DFT results

Q: What does PBE give for Ba2HoCoSe5 (P-1, triclinic)?
A: The lattice constant a is 7.343 Å, the b lattice parameter is 8.692 Å and the lattice constant c is 9.404 Å.

Q: What does PBE give for GaAlBN3 (P3m1, trigonal) (P = 12 GPa)?
A: The lattice constant a is 2.938 Å, the lattice constant c is 7.219 Å, the density is 4.600 g cm⁻³, the mean NN distance is 1.713 Å, the minimum first-shell coordination distance d_min of Al is 1.828 Å and the longest Al bond length in the first coordination shell is 1.862 Å.

Q: What does PBEsol give for Sc6InN7 (R-3m, rhombohedral) (biaxial ε∥ = +3%, (0001) plane)?
A: The lattice constant a is 3.284 Å, the lattice constant c is 53.56 Å, the density is 4.807 g cm⁻³, the mean NN distance is 2.277 Å, the minimum first-shell coordination distance d_min of Sc is 2.253 Å and the longest Sc bond length in the first coordination shell is 2.285 Å.

Task: estimate the r2SCAN result for Sc3SnB (Pm-3m, cubic) (P = 6 GPa).
Answer: lattice constant a 4.560 Å, density 4.630 g cm⁻³, mean NN distance 2.469 Å and average distance from the Sn site to its 12 nearest neighbors 3.224 Å
In experiments on Sc3SnB (antiperovskite, Pm-3m) at ambient pressure, a = 4.571 Å.

Task: estimate the PBE result for Ca2Mn6AsP4 (I4mm).
Answer: lattice constant a 3.838 Å and lattice constant c 26.41 Å

Q: What does PBEsol give for Fe5CoNi2B8 (Pm, monoclinic) (uniaxially strained by +1% along [100])?
A: The lattice constant a is 5.289 Å, the b lattice parameter is 2.970 Å, the lattice constant c is 7.851 Å, the density is 7.298 g cm⁻³, the mean NN distance is 1.947 Å and the minimum first-shell coordination distance d_min of Co is 2.089 Å.

Task: estimate the PBE result for Ir2ZnB2 (I4/mmm, tetragonal) (biaxial ε∥ = -1.2%, (001) plane).
Answer: lattice constant a 2.953 Å, lattice constant c 12.89 Å, density 13.93 g cm⁻³, mean NN distance 2.229 Å, minimum first-shell coordination distance d_min of Ir 2.151 Å and longest Ir bond length in the first coordination shell 2.151 Å
Experimentally, unstrained Ir2ZnB2 (I4/mmm) has a = 2.963, c = 12.621 Å (diffraction).

Task: estimate the PBEsol result for Ba2SrTi3O9 (Cmmm, orthorhombic).
Answer: lattice constant a 5.585 Å, b lattice parameter 16.74 Å, lattice constant c 3.946 Å, density 5.850 g cm⁻³ and mean NN distance 2.131 Å

Q: What does PBEsol give for Mg2SnTiO6 (P4/mmm, tetragonal) (P = 3 GPa)?
A: The lattice constant a is 5.475 Å, the lattice constant c is 3.887 Å, the density is 4.435 g cm⁻³, the mean NN distance is 2.078 Å and the average distance from the Mg site to its 12 nearest neighbors is 2.741 Å.

Q: What does PBE give for ordered Cd0.5Hg0.25Zn0.25Se (Cm, monoclinic) (biaxial ε∥ = +1%, (001) plane)?
A: The lattice constant a is 14.43 Å, the b lattice parameter is 4.345 Å, the lattice constant c is 7.405 Å, the density is 5.869 g cm⁻³, the mean NN distance is 2.593 Å and the minimum first-shell coordination distance d_min of Hg is 2.716 Å.

Task: estimate the PBE result for MoN (P63/mmc, hexagonal) (biaxial ε∥ = -1.6%, (0001) plane).
Answer: lattice constant a 2.812 Å, lattice constant c 11.49 Å, density 9.278 g cm⁻³, mean NN distance 2.152 Å, minimum first-shell coordination distance d_min of N 2.136 Å and longest N bond length in the first coordination shell 2.201 Å
As measured, unstrained MoN (hexagonal) has a density of 9.18 g/cm³ (theoretical (full) density).

Q: What does r2SCAN give for InAl3AsBi3 (Cm, monoclinic) (biaxial ε∥ = +1.2%, (001) plane)?
A: The lattice constant a is 14.87 Å, the b lattice parameter is 4.492 Å, the lattice constant c is 7.648 Å, the density is 5.937 g cm⁻³, the mean NN distance is 2.655 Å and the minimum first-shell coordination distance d_min of Al is 2.499 Å.

Task: estimate the PBE result for ordered Ge1.5Si1.5N4 (P-6, hexagonal).
Answer: lattice constant a 7.890 Å, lattice constant c 3.017 Å, density 4.229 g cm⁻³ and mean NN distance 1.776 Å

Q: What does PBE give for ordered Hf0.5Zr0.5O2 (P4/mmm, tetragonal) (P = 8 GPa)?
A: The lattice constant a is 3.566 Å, the lattice constant c is 5.044 Å, the density is 8.640 g cm⁻³, the mean NN distance is 2.180 Å, the minimum first-shell coordination distance d_min of Zr is 2.190 Å and the longest Zr bond length in the first coordination shell is 2.190 Å.

Q: What does PBE give for TaRuN2 (P-6, hexagonal)?
A: The lattice constant a is 5.169 Å, the lattice constant c is 5.770 Å, the density is 11.57 g cm⁻³, the mean NN distance is 2.042 Å, the minimum first-shell coordination distance d_min of Ta is 2.149 Å and the longest Ta bond length in the first coordination shell is 2.174 Å.

Task: estimate the PBE result for Ge3SSeTe (Cm, monoclinic) (uniaxially strained by +2.4% along [001]).
Answer: lattice constant a 17.62 Å, b lattice parameter 3.978 Å, lattice constant c 4.380 Å, density 4.986 g cm⁻³, mean NN distance 2.611 Å and minimum first-shell coordination distance d_min of S 2.490 Å